First-principles data

According to PBEsol, Cu4SnGeS6 [Cm] (+1% biaxial strain in the (100) plane) has an energy relative to the unstrained cell of 1.791 meV/atom and a mean in-plane stress, positive in tension of 1.520 GPa.
At the r²SCAN level, C<sub>2</sub>Mn<sub>3</sub>Sn<sub>2</sub>V [P3m1] shows a volume of 13 Å³ per atom.
According to LDA+SOC, ordered Ta<sub>0.5</sub>Nb<sub>0.5</sub>MoC [P3m1] has a calculated band gap of 0.0 eV.
According to LAK, ordered Cd<sub>0.5</sub>Hg<sub>0.25</sub>Zn<sub>0.25</sub>S [R3m] (+3% axial strain in the [1-100] direction) has a calculated smallest direct gap of 1.195 eV.
At the r²SCAN level, AlNbO4 [I-4m2] (remark: without LO-TO splitting) shows a highest zone-center phonon of 711 cm⁻¹.
At the PBEsol level, Li<sub>2</sub>S<sub>4</sub>SnZn [I-42m] shows a bulk modulus of 45 GPa.
At the WC level, Ag<sub>2</sub>W [Immm] shows a calculated band gap of 0.0 eV.
According to PBEsol, Ga<sub>2</sub>MgSSeTe<sub>2</sub> [P1] has a hole mass (harmonic mean over directions) of 0.287 m_e, a shear modulus (Hill average) of 17.75 GPa, a Young's modulus (Hill average) of 45.34 GPa, a Poisson's ratio (Hill average) of 0.277 and a longitudinal speed of sound in a polycrystal of 3.541 km/s.
According to r²SCAN, Co<sub>3</sub>Fe<sub>8</sub>Ni [C2/m] (remark: doubtful: the cell and its end members may not have kept one structure) has an energy of mixing from Fe2Co and Fe2Ni in the I4/mmm structure of -1.583 meV/atom.
At the HSE06 level, Al<sub>3</sub>RhS<sub>6</sub> [R-3] (+1.6% axial strain in the [0001] direction) shows a calculated smallest direct gap of 2.155 eV.
At the r²SCAN level, ordered Hg<sub>0.2</sub>Zn<sub>0.8</sub>S<sub>0.6</sub>Te<sub>0.4</sub> [Imm2] shows a volume of 24 Å³ per atom.
According to SOGGA, GaNi<sub>4</sub>Zr [F-43m] has a calculated band gap of 0.0 eV.
At the HSE06 level, Zr4RuCu [Cmmm] (-1% biaxial strain in the (100) plane) shows a calculated band gap of 0.0 eV.
According to rVV10, MgPd<sub>2</sub>Zr [Fm-3m] has a formation energy of -0.7 eV per atom.
According to r²SCAN, Hf<sub>2</sub>N<sub>2</sub>Sc [Immm] (using the ScTi<sub>2</sub>N<sub>2</sub> cell parameters) has a density of states within about 0.2 eV of the Fermi level of 0.497 states/eV per atom, a Drude plasma energy (mean over directions) of 4.353 eV and a resistivity times mean free path, ρλ (mean over directions) of 12.85 10⁻¹⁶ Ω m².
At the r²SCAN level, TiTaC [P21/m] shows a density of states within about 0.2 eV of the Fermi level of 0.708 states/eV per atom, a Drude plasma energy (mean over directions) of 3.266 eV and a resistivity times mean free path, ρλ (mean over directions) of 14.72 10⁻¹⁶ Ω m².
At the HSE06+BSE level, CaO<sub>6</sub>TeZr [P312] shows a binding energy of the lowest direct exciton of 1.019 eV and a refractive index at 589 nm with excitons of 1.972.
According to r²SCAN, OSb<sub>2</sub>Sr<sub>4</sub> [I4mm] (using the Sr<sub>4</sub>Bi<sub>2</sub>O cell parameters) has a lowest optical phonon at the zone centre (negative if imaginary) of 67.67 cm⁻¹, a mean electronic relative permittivity of 7.106 and a long-wavelength refractive index (mean over directions) of 2.666.
At the PBEsol level, C<sub>3</sub>Ti<sub>2</sub>W<sub>2</sub> [I4/mmm] shows a volume of 11 Å³ per atom.
According to optB88-vdW, GaIn<sub>3</sub>N<sub>3</sub>Sb [Pmm2] (remark: doubtful: it includes the strain energy of another functional's geometry) has a formation energy of 0.1 eV per atom.
At the PBEsol+SOC level, FeGaMnNi [F-43m] shows a magnetic moment of 1.0 μB per atom. Measurements on FeGaMnNi (F-43m) find a saturation moment per atom of 0.8625 μB (5 K, SQUID magnetometry).
At the PBEsol level, ordered BaMgTe<sub>0.5</sub>Se<sub>1.5</sub> [Pm] shows a volume of 28 Å³ per atom.
At the PBEsol level, Mg<sub>2</sub>OSc<sub>2</sub>Si<sub>2</sub> [I4/mmm] shows a volume of 18 Å³ per atom.
At the rev-vdW-DF2 level, Br<sub>6</sub>K<sub>3</sub>Sc [C2/m] shows a calculated smallest direct gap of 3.253 eV.
At the LDA level, hexagonal Sb<sub>2</sub>Te [P-3m1] (-0.8% axial strain in the [1-100] direction) shows a density of states within about 0.2 eV of the Fermi level of 0.095 states/eV per atom, an energy relative to the unstrained cell of 0.319 meV/atom and a uniaxial stress, positive in tension of -0.407 GPa.
According to PBEsol, HfPtS<sub>2</sub> [R-3m] has a formation energy of -0.9 eV per atom.
According to PBEsol, Al<sub>2</sub>CuY [Cmcm] has an elastic Debye temperature of 425.9 K.
According to PBEsol, ordered KI<sub>1.5</sub>Br<sub>0.5</sub> [C2/m] has a density of 3.010 g/cm³, a mean distance to the nearest neighbour of 3.108 Å, a lattice constant a of 9.505 Å, a lattice constant b of 5.197 Å, a lattice constant c of 12.77 Å and a β of the conventional cell of 109.5 °.
According to MACE-MPA-0 (machine-learned potential), Mn<sub>2</sub>Sb<sub>2</sub>Yb [P-3m1] (remark: without LO-TO splitting) has a highest zone-center phonon of 153 cm⁻¹.
According to HISS, Cu<sub>2</sub>GeS<sub>2</sub>Se [Imm2] (-1% (001) biaxial strain) has a calculated smallest direct gap of 1.318 eV, an energy relative to the unstrained cell of 1.224 meV/atom and a mean in-plane stress, positive in tension of -1.012 GPa.
At the MACE-MPA-0 (machine-learned potential) level, ordered Mg<sub>0.5</sub>Hg<sub>0.5</sub>S [Pmc2<sub>1</sub>] shows a bulk modulus of 51 GPa.
According to PET-OMat-S (machine-learned potential), Pb<sub>3</sub>Se<sub>3</sub>SnTe [R3m] (-3% biaxial (0001) strain at constant perpendicular cell length) has an energy relative to the unstrained cell of 17.10 meV/atom and a mean in-plane stress, positive in tension of -3.178 GPa.